Calculated properties

With r2SCAN, we obtain for Ti2CoAl3 (P4/mmm, tetragonal) a cell length a of 2.811 Å, a c of 10.96 Å, a crystallographic density D_x of 4.519 g/cm^3, a mean distance to the closest neighbouring atom of 2.628 Å and an average distance between Al and its 4 nearest neighbours of 2.567 Å.

With HSE06, we obtain for L12 TaRh3 (Pm-3m) (-2.4% uniaxial strain along [110]) a calculated electronic band gap of 0.00 eV.

Calculations on HfZrAg (I4mm, tetragonal) with optB88-vdW yield an electronic DOS in a window of about ±0.2 eV centered on the Fermi energy of 0.533 states/eV per atom and a mean Fermi speed of 4.352 10⁵ m/s.

With LDA, we obtain for RbTaO3 (R-3, rhombohedral) a volume of 15.4 Å3/atom. In the lab, RbTaO3 (C2/m) shows a volume of 16.53 Å³/atom (diffraction).

Calculations on NaRb2TlF6 (R-3) with HSE06 yield a calculated direct gap E_g,dir of 5.683 eV.

With LDA, we obtain for Al4CO4 (Cmc21) (+1% biaxial strain in the (001) plane) an ε_∞ (isotropic average) of 3.359 and a n_avg (long-wavelength limit, mean over directions) of 1.833. Measurements on unstrained Al4CO4 (orthorhombic) find a refractive index of 1.985 (at 589 nm, least principal value).

Calculations on D022-Mn3Ga (I4/mmm) (+2% uniaxial strain along [001]) with PET-OMat-S (machine-learned potential) (remark: without LO-TO splitting) yield a maximum zone-center phonon frequency (no LO-TO splitting) of 254 1/cm.

With r2SCAN, we obtain for Sn2Si2CGe3 (Pmm2, orthorhombic) a volume of 21.4 Å3/atom.

With PBEsol, we obtain for Cs2CaH4 (I4/mmm, tetragonal) (remark: without LO-TO splitting) a maximum zone-center phonon frequency (no LO-TO splitting) of 1067 1/cm.

With PBEsol, we obtain for TiNiCuZn (F-43m, cubic) an electron-phonon resistivity at 300 K of 51.7 micro-ohm cm.

With PET-MAD-S 1.6 (machine-learned potential), we obtain for MgHg2Te3 (I-4m2, tetragonal) a bulk modulus B of 38 GPa.

Calculations on P2S3 (P21/c) (on the lattice of As2S3) with rVV10 yield a softest optical mode frequency at q = 0 (negative if unstable) of 24.54 1/cm.